Compound & Symmetry & System & Method & Remark & Result & experiment \\
\hline
stannite Cu2ZnGeSe4 & I-42m & at 1 GPa & GGA-PBEsol & - & V/N 21.2 Å³/atom & Cu2ZnGeSe4 (I-42m) at ambient pressure: volume 21.73 Å³/atom (diffraction) \\
BaZn2Bi2 intermetallic & I4/mmm, #139 & - & MACE-MPA-0 (machine-learned potential) & - & lowest optical phonon frequency at Γ (imaginary shown as negative) 51.80 1/cm & - \\
titanium hafnium oxide Ti2Hf2O7 & C2/m, #12 & - & HSE & - & largest single-site spin moment (m_max) 0.900 μ_B & - \\
BaGa2B2O7 & R32, #155 & - & r²SCAN & - & conduction-band effective mass 0.56 m_0 & - \\
TaCrIrNi intermetallic & Pmmm, #47 & - & r²SCAN & doubtful & formation enthalpy -0.29 eV atom⁻¹ & - \\
Rb2TeO2F4 & I4/m, #87 & - & r²SCAN & - & a 5.910 angstrom; c-axis lattice parameter 9.748 angstrom; density 3.966 g/cc; mean NN distance 2.130 angstrom & - \\
Ti4O5 & I4/m & +1% biaxial strain in the (100) plane & PET-OMat-S (machine-learned potential) & - & ΔE vs. the undeformed cell 2.125 meV atom⁻¹; mean in-plane stress (negative in compression) 3.503 GPa & - \\
rock-salt CaO & Fm-3m & - & GGA-PBEsol & - & Poisson's ratio νH in the Hill approximation 0.219; aggregate compressional wave velocity VP 8.055 km/s; polycrystalline transverse sound velocity 4.833 km/s; θD from elastic constants 667.8 K & Poisson's ratio 0.21 (isotropic average of measured elastic constants), longitudinal speed of sound 8.211 km/s (rock salt, single crystal, 298 K, Hill average from single-crystal constants, ultrasonic pulse), transverse speed of sound 4.739 km/s (rock salt, 273 K, Hill average of single-crystal constants, ultrasonic pulse), Debye temperature 670 K (298 K, from elastic constants) \\
manganese cobalt germanide MnCo2Ge & Fm-3m, #225 & +0.8% (001) biaxial strain & BLYP & - & magnetic moment per atom 1.26 Bohr magnetons per atom & unstrained MnCo2Ge (Fm-3m): saturation moment per atom 1.278 μB (saturation magnetisation) \\
TlHBr2 & I4/mcm, #140 & - & SG4 & - & K0 16 GPa & - \\
LuMoO4 & I41/amd & - & HSE & doubtful: it includes the strain energy of another functional's geometry & formation enthalpy -2.59 eV atom⁻¹ & - \\
Hg7S5SeTe & R3m, #160 & - & r²SCAN & - & formation enthalpy -0.18 eV atom⁻¹ & - \\
Al7P4Sb3 & R3 & -3% biaxial strain in the (11-20) plane & HSE & - & calculated band gap Eg 1.44 eV & - \\
AlSCl & R3m, #160 & +1.6% strain along [11-20], no Poisson relaxation & r2SCAN+D3(BJ) & - & median of the optical transition energies 8.513 eV; ΔE vs. the undeformed cell 1.570 meV atom⁻¹; uniaxial stress (+ tensile, − compressive) 1.505 GPa & - \\
Zr2InC MAX phase & P6_3/mmc, #194 & - & r²SCAN & - & K0 126 GPa & bulk modulus 127 GPa (211 MAX phase, hexagonal, powder, high-pressure XRD in DAC) \\
Ru3Ir2Ni2 intermetallic & R-3m, #166 & +2% (10-10) biaxial strain & MACE-MPA-0 (machine-learned potential) & - & ΔE vs. the undeformed cell 16.25 meV atom⁻¹; mean in-plane stress (negative in compression) 9.379 GPa & - \\
In2Al4P3Bi3 & P3m1, #156 & - & r2SCAN+D4 & - & DOS within ~0.4 eV of EF 0.124 states/eV per atom & - \\
Si5Se5S & Cm, #8 & - & PET-OMAD-S (machine-learned potential) & - & K0 50 GPa & - \\
URuGa5 intermetallic & P4/mmm, #123 & under +2.4% shear between [110] and [001] & v2-sregTM & not the ground state; doubtful: the run may have ended in a false, metastable or unconverged electronic or spin state & DOS within ~0.2 eV of EF 0.691 states/eV per atom; spin polarization near the Fermi level 19.49 %; largest single-site spin moment (m_max) 1.799 μ_B & - \\
scandium silver germanide ScAgGe2 & P4/nmm, #129 & - & WC & - & DOS within ~0.2 eV of EF 0.479 states/eV per atom & - \\
Tl2SnF6 & Fm-3m & - & GGA-PBEsol & - & formation enthalpy -2.20 eV atom⁻¹ & - \\
HfTaNbWC4 & Cm & - & PET-OMat-S (machine-learned potential) & - & V/N 11.4 Å³/atom & - \\
Ru5RhPt2 & P3m1 & +2.25% uniaxial strain along [11-20] & r²SCAN & - & mean strain normal to the load axis -0.637 % & - \\
MnP-type PdGe & Pnma & -1.2% biaxial strain in the (001) plane & BEEF-vdW & - & V/N 16.8 Å³/atom & unstrained PdGe (Pnma): volume 15.75 Å³/atom (diffraction) \\